{"compound": "rhombohedral Zr2NiCo3", "space_group": "R-3m, No. 166", "method": "PBE", "net spin moment [μB/atom]": 0.2}
{"compound": "Na4Cu3FeF12", "space_group": "Amm2", "method": "PBE+U", "net spin moment [μB/atom]": 0.2}
{"compound": "orthorhombic MnFe2Pd3Ni6", "space_group": "Pmm2, No. 25", "method": "PBEsol", "net spin moment [μB/atom]": 1.2}
{"compound": "triclinic ZrV6Pb2O18", "space_group": "P1, No. 1", "method": "r2SCAN", "net spin moment [μB/atom]": 0.0}
{"compound": "NiCr2O4", "space_group": "Imma", "expt.": "NiCr2O4 (spinel, Fd-3m): saturation moment per atom 0.0471 μB", "method": "PBE", "net spin moment [μB/atom]": 0.3}
{"compound": "tetragonal MnFePd3Ni3", "space_group": "P-4m2, No. 115", "system": "-2.4% biaxial strain parallel to (100)", "method": "PBEsol", "net spin moment [μB/atom]": 1.2}
{"compound": "CaCu5-type LaNi5", "system": "under 4 GPa pressure", "method": "WC", "remark": "doubtful: the smearing may have much effect on the result", "net spin moment [μB/atom]": 0.1}
{"compound": "monoclinic Hf2TiVN4", "space_group": "P2/m, No. 10", "system": "-1.6% biaxial strain parallel to (001)", "method": "PBE", "net spin moment [μB/atom]": 0.0}
{"compound": "VPtSe4", "system": "two-dimensional structure, with the lattice vectors of ZrPtSe4", "method": "PBEsol", "net spin moment [μB/atom]": 0.2}
{"compound": "gamma′-Fe3PdN", "method": "PBEsol", "net spin moment [μB/atom]": 1.6}
{"compound": "Ag2PtNi", "space_group": "P3m1", "method": "PBE", "net spin moment [μB/atom]": 0.2}
{"compound": "rhombohedral TiBiFe2O6", "space_group": "R3, No. 146", "system": "-3% biaxial strain parallel to (11-20)", "method": "PBEsol", "net spin moment [μB/atom]": 0.0}
{"compound": "cubic double perovskite La2MnCoO6", "space_group": "Fm-3m", "expt.": "La2MnCoO6 (P21/c): saturation moment per atom 0.568 μB (powder, 5 K, vibrating-sample magnetometry at 5 T)", "method": "r2SCAN", "net spin moment [μB/atom]": 0.6}
{"compound": "orthorhombic VFe4", "space_group": "Fmmm, No. 69", "method": "LDA", "net spin moment [μB/atom]": 1.6}
{"compound": "rhombohedral NiTiO3", "space_group": "R3c, No. 161", "system": "+2% (0001) biaxial strain, out-of-plane dimension fixed", "expt.": "unstrained NiTiO3 (R-3): saturation moment per atom 0.446 μB (in a saturating field, 1.5 K, pulsed-field magnetisation)", "method": "r2SCAN", "net spin moment [μB/atom]": 0.0}
{"compound": "BeCuO2", "space_group": "I-42d", "method": "PBEsol", "net spin moment [μB/atom]": 0.2}